DFT results

We ran DFT (LDA) on w-BN in P6_3mc and found that its calculated minimum direct energy gap is 8.165 eV. In experiments on BN (hexagonal (h-BN), P63/mmc), the smallest direct gap is 6.4 eV (film, 300 K, photocurrent spectroscopy).
We ran DFT-PBE on Sr4AlSbO8 in C2/m and found that its average Sb-site bond length (6 nearest neighbors) is 1.986 angstrom.
When the hafnium tungsten nitride HfWN2 in P-6 (+0.75% biaxial strain in the (0001) plane) is calculated with DFT-PBE, the mean density of states in a window of roughly ±0.4 eV centred on EF is 0.164 states/eV per atom, the strain energy per atom is 2.372 meV atom⁻¹ and the direction-averaged in-plane stress σip (positive for tension) is 4.504 GPa.
We ran PBE+D3(BJ) on rock salt SiC in Fm-3m and found that its cell volume per atom is 8.2 Å³ per atom. Experiment gives SiC (24-layer polytype, R3m) a volume of 10.37 Å³/atom (diffraction).